At the r2SCAN meta-GGA level, MgTi3Fe4 [R-3m, rhombohedral] (remark: doubtful) shows a density of 5.716 g/cm^3, a mean nearest-neighbour distance of 2.602 angstrom, an a-axis lattice constant of 4.306 angstrom, a length of lattice vector c of 21.24 angstrom and an average distance from the Fe site to its 14 nearest neighbors of 2.819 angstrom. At the MACE-MPA-0 (machine-learned potential) level, Y3Ir [Cmcm, orthorhombic] (remark: without LO-TO splitting) shows a highest-frequency Γ mode without LO–TO splitting of 164 cm⁻¹. Experiment gives unstrained Fe3Pt (Pm-3m) an ordered moment of 2.7 μB (for Fe). At the r2SCAN meta-GGA level, L12 Fe3Pt [Pm-3m] (+1% biaxial strain in the (111) plane, other dimensions held) shows a mean magnitude of the group velocity on the Fermi surface of 2.989 10⁵ m/s, a spin polarization P close to the Fermi level of -79.71 %, a largest local spin magnetic moment μ_spin of 3.080 Bohr magnetons and an avg. in-plane stress (+ = tension) of 2.736 GPa. At the PBEsol+D3(BJ) level, Mg7CdSi4 [P-43m] (remark: doubtful: it includes the strain energy of another functional's geometry) shows a ΔHf of -0.11 eV atom⁻¹. At the mBEEF level, KInC2O6 [R-3, rhombohedral] (remark: doubtful) shows an effective mass of electrons of 1.01 m_e. At the DFT (PBEsol) level, Ba6SnO8 [Fm-3m, cubic] (biaxially strained by +1.5% in the (001) plane) shows a volume of 21.1 Å^3/atom. At the PET-MAD-S 1.6 (machine-learned potential) level, Sr2ZrTiN4 [P4mm] shows a modulus of rigidity (Hill average) of 41.71 GPa, a Young's modulus (Voigt–Reuss–Hill average) of 111.8 GPa, an elastic stiffness c11 of 148.6 GPa, an elastic stiffness c12 of 135.6 GPa, an elastic stiffness c13 of 74.70 GPa and an elastic stiffness c33 of 179.3 GPa. According to rSCAN, V3GaC [Cmcm, orthorhombic] (remark: doubtful: it includes the strain energy of another functional's geometry) has a ΔHf of -0.51 eV atom⁻¹. According to PBEsol+D3(BJ), CB4Cl6O [R3m] (at 1 GPa) has a calculated bandgap energy of 3.89 eV. At the rev-vdW-DF2 level, BiSeBr [P3m1, trigonal] shows a lowest photon energy hν with α ≥ 10 μm⁻¹ of 2.115 eV, a R at 589 nm of 37.77 %, a n(589 nm) of 4.135, a k at 589 nm of 0.458, a n(193 nm) of 0.632 and a k at 193 nm of 1.333. At the HSE06 hybrid DFT level, Li2Al2SeS3 [Amm2, orthorhombic] (50% unlike-species pairs, P1 ordering) shows a ΔHf of -1.23 eV atom⁻¹. At the r2SCAN meta-GGA level, C8H7PO2 [P2_1, monoclinic] (remark: doubtful: it includes the strain energy of another functional's geometry) shows a ΔHf of -0.17 eV atom⁻¹. According to SevenNet-0 (machine-learned potential), NaCuC2 [P4/mmm] has a volume of 18.2 Å^3/atom. In experiments on Ti2Cu3 (I4/mmm), the volume is 13.77 Å³/atom (diffraction). According to r2SCAN meta-GGA, Ti2Cu3 [Cmcm, orthorhombic] has a volume of 13.6 Å^3/atom. At the r2SCAN+D4 level, In2Al4P3Bi3 [P3m1, trigonal] shows a density of states within about 0.4 eV of the Fermi energy of 0.124 states/eV per atom. According to GLLB-SC, Al2SSe2 [Cc] (+1% uniaxial strain along [001]) has an effective mass of electrons of 0.28 m_e. Experiment gives NiFe (P4/mmm) a volume of 11.49 Å³/atom (diffraction). At the MEAM (force field) level, NiFe [P4/nmm] shows a volume of 11.4 Å^3/atom. At the PET-OMat-S (machine-learned potential) level, Zr4NiGa [P4/mcc, tetragonal] shows a volume of 19.4 Å^3/atom. According to r2SCAN meta-GGA, FeNbGe2 [Pmmn] (spins parallel) has a total magnetic moment per atom of 0.73 μ_B/atom. In the lab, C8H5ClN2O6 (P-1) shows a = 4.858, b = 9.444, c = 11.369 Å (single crystal, 93 K, single-crystal X-ray diffraction, on the paper's own axes). According to rVV10, C8H5ClN2O6 [P-1] has an a-axis lattice constant of 4.783 angstrom, a b lattice parameter of 9.405 angstrom, a length of lattice vector c of 11.28 angstrom, a density of 1.788 g/cm^3 and a mean nearest-neighbour distance of 1.239 angstrom. According to SCAN, WPt5 [P-62m, hexagonal] (remark: doubtful: it includes the strain energy of another functional's geometry) has a ΔHf of -0.21 eV atom⁻¹. According to MACE-MPA-0+D3(BJ) (machine-learned potential), Pb2Hg2STe3 [P3m1, trigonal] has a ΔHf of -0.11 eV atom⁻¹. According to r2SCAN meta-GGA, Y2LuHf3Ir6 [Immm] has a volume of 18.3 Å^3/atom. In the lab, unstrained KTlO (C2/m) shows a volume of 23.41 Å³/atom (diffraction). According to DFT (PBEsol), KTlO [C2/m, monoclinic] (+0.8% strain applied along the [100] axis) has a volume of 23.1 Å^3/atom.